DFT results

GW (G0W0 from PBE) predicts that Si₃Ge₅ [P4̄3m, No. 215] has a calculated band gap of 0.8 eV. DFT-r2SCAN predicts that manganese(II) fluoride [P4₂/mnm, No. 136] (using the NiF₂ cell parameters) has a mean distance to the nearest neighbour of 1.965 Å and a mean distance from the Mn site to its 6 nearest neighbours of 2.002 Å. MACE-MPA-0 (machine-learned potential) gives Ru2CoNiAl4 [Cmmm] (-2% biaxial strain in the (001) plane) a volume of 12 Å³/atom. DFT-r2SCAN gives beta′-AgZn [Pm3̄m, No. 221] (under biaxial strain of +2% in the (001) plane, other dimensions fixed) a mean distance to the nearest neighbour of 2.758 Å, a shortest distance from Zn to its first shell of neighbours of 2.758 Å and a longest distance from Zn to its first shell of neighbours of 2.758 Å. GW (G0W0 from PBE) gives hexagonal diamond silicon [P6₃/mmc, No. 194] a calculated band gap of 1.0 eV. When Si (P63/mmc) is measured, the band gap is 1.2 eV (4-layer polytype, optical transmission). DFT-PBEsol gives MnVSi₂ [P2₁, No. 4] ([010] axis strained uniaxially by -3.6%) a magnetic moment of 0.2 μB/atom. RPBE predicts that Ta [Im-3m] has a density of states at the Fermi level of 1.326 states/eV per atom and a mean Fermi velocity of 5.934 10⁵ m/s. rSCAN gives AlBN₂ [P6̄m2, No. 187] a calculated band gap of 2.8 eV. WC gives Pt₂Pd₃Ge₂Si₃ [P3m1, No. 156] a density of states within about 0.2 eV of the Fermi level of 0.407 states/eV per atom. DFT (LDA) predicts that a sheet of MoO3 has an electron affinity of 6.9 eV. DFT-PBE predicts that Co₃IrCr₃C₇ [Cmcm, No. 63] has a formation energy of 0.6 eV/atom. DFT-PBEsol gives CrTiCN [Cm] (+3.6% biaxial strain in the (001) plane, other dimensions held) (remark: doubtful) an energy relative to the unstrained cell of 46.00 meV/atom. PET-OMat-S+D3(BJ) (machine-learned potential) gives WSSe [P3̄m1, No. 164] an elastic constant C44 of 14.12 GPa and a Poisson's ratio (Hill average) of 0.239. PET-MAD-S 1.6 (machine-learned potential) gives Mg5Zn3S4Se4 [Cm] a lowest optical phonon at the zone centre (negative if imaginary) of 47.22 cm⁻¹. PBE+D3(BJ) gives Ga₂S₂Te [I4/mmm, No. 139] a density of states within about 0.2 eV of the Fermi level of 0.668 states/eV per atom. MACE-MPA-0 (machine-learned potential) gives ScN [Fm-3m] (-2% uniaxial strain along [111]) an energy relative to the unstrained cell of 5.898 meV/atom and a uniaxial stress, positive in tension of -8.189 GPa. DFT-r2SCAN gives Sc₂InGaS₆ [P6̄m2, No. 187] a volume of 22 Å³/atom. DFT-PBEsol gives fcc tin a bulk modulus of 54 GPa. Measurements on Sn (I41/amd) find a bulk modulus of 54.2 GPa. PET-OMat-S (machine-learned potential) predicts that 3R-WS2 [R3m] (remark: doubtful: it includes the strain energy of another functional's geometry) has a formation energy of -0.8 eV/atom. In the lab, WS2 (P63/mmc) shows a formation enthalpy of -259.4 kJ/mol (thermochemical tables). DFT-PBEsol gives SnSiO₄ [P2, No. 3] ([010] axis strained uniaxially by +2%) a volume of 14 Å³/atom. DFT-PBE gives Heusler Co₂MnSi [Fm3̄m, No. 225] a density of states within about 0.2 eV of the Fermi level of 0.300 states/eV per atom, a mean Fermi velocity of 5.185 10⁵ m/s, a spin polarisation near the Fermi level of 99.70 % and a largest spin moment on one atom of 2.877 μB. Experimentally, it has an ordered moment of 3.6 μB (L21, for Mn). DFT-PBEsol predicts that rutile HfO2 [P42/mnm] (+1% uniaxial strain along [110]) has a hole mass (harmonic mean over directions) of 1.998 m_e, an energy relative to the unstrained cell of 1.424 meV/atom and a uniaxial stress, positive in tension of 3.996 GPa. DFT-PBE predicts that TiMoHf2 [Fm-3m] has a formation energy of 0.0 eV/atom. PBE+U gives LiMn₅O₇F [R3m, No. 160] a volume of 12 Å³/atom. DFT-PBE predicts that Sn2CdSeTe2 [P3m1] (remark: doubtful) has a density of states within about 0.2 eV of the Fermi level of 0.049 states/eV per atom. SevenNet-l3i5 (machine-learned potential) predicts that rock-salt tin telluride has a longitudinal speed of sound in a polycrystal of 3.324 km/s, a transverse speed of sound in a polycrystal of 1.890 km/s and an elastic Debye temperature of 195.1 K. When it is measured, the longitudinal speed of sound is 3250 m/s (ultrasonic pulse echo), the transverse speed of sound is 1838 m/s and the Debye temperature is 175 K (cubic NaCl, calorimetric, three-dimensional Debye fit, 50 K to room temperature). DFT-PBEsol gives Y₅Ga₂N₇ [R3m, No. 160] (using the In₅Ga₂N₇ cell parameters) an electron effective mass of 0.24 m_e. PET-MAD-S 1.6 (machine-learned potential) gives CuZnS₂ [P3m1, No. 156] (+1% equibiaxial strain in (0001)) a volume of 19 Å³/atom. DFT-r2SCAN predicts that CaPd2Ge2 [I4/mmm] (remark: doubtful: it includes the strain energy of another functional's geometry) has a formation energy of -0.7 eV/atom. LAK gives RuNiAl₂ [P4/mmm, No. 123] (under uniaxial strain of +3.6% in the [001] direction, other dimensions fixed) (remark: doubtful: it includes the strain energy of another functional's geometry) an energy relative to the unstrained cell of -11.61 meV/atom. MACE-MPA-0+D3(BJ) (machine-learned potential) gives α-Ga2O3 [R-3c] a formation energy of -2.1 eV/atom. In the lab, Ga2O3 (C2/m) shows a formation enthalpy of -1080 kJ/mol (298 K). WC predicts that GaAlAsSb [P3m1, No. 156] (remark: doubtful: the gap is so narrow that the bands may be crossed or inverted) has a calculated smallest direct gap of 0.094 eV.